Computed values

monoclinic NbMoS2Se2 (space group Cm, #8); rev-vdW-DF2; volume: 20.0 Å³ per atom
Hf3Ti5N8 (space group Pmmm); DFT-PBE; volume: 10.5 Å³ per atom
beta-tritin tetranitride; DFT-PBEsol; volume: 17.0 Å³ per atom
trigonal ordered In0.5Ga0.5S0.25Se0.75 (space group P3m1, #156); r²SCAN+D3(BJ); volume: 26.2 Å³ per atom
8H-carborundum; PET-MAD-S 1.6 (machine-learned potential); volume: 10.4 Å³ per atom [experimental value: volume = 10.34 Å³/atom (8-layer polytype, diffraction)]
rhombohedral Na4HgAs2 (space group R-3m, #166); DFT-r2SCAN; volume: 28.1 Å³ per atom
beta-Sn (space group I41/amd); DFT-PBEsol; volume: 26.9 Å³ per atom [experimental value: volume = 27.05 Å³/atom (diffraction)]
rhombohedral LiInHf2O6 (space group R3, #146), uniaxially strained by +1% along [0001]; WC; volume: 12.2 Å³ per atom
orthorhombic silver aluminum ditelluride (space group Amm2, #38), under 1 GPa pressure; PBE+D3(BJ); volume: 25.3 Å³ per atom [experimental value: AgAlTe2 (I-42d) at ambient pressure: volume = 29.31 Å³/atom (diffraction)]
hexagonal NbWS4 (space group P-6m2, #187), (0001)-plane biaxial strain: -1%; GFN1-xTB (tight binding); volume: 16.5 Å³ per atom
trigonal SnNbMoSe6 (space group P3m1, #156); vdW-DF-cx; volume: 22.7 Å³ per atom
SiSn (space group R-3m); WC; volume: 27.1 Å³ per atom
tetragonal CoAgCu3 (space group I4mm, #107), (001)-plane biaxial strain: -0.8%; EAM (force field); volume: 13.0 Å³ per atom
trigonal Zr2InS3 (space group P-3m1, #164), under 1.5 GPa pressure; DFT-PBE; volume: 21.3 Å³ per atom
Ge2BiSb3S8 (space group C222); optB88-vdW; volume: 24.6 Å³ per atom
ZrSe2 (space group Pca21); DFT-PBEsol; volume: 22.5 Å³ per atom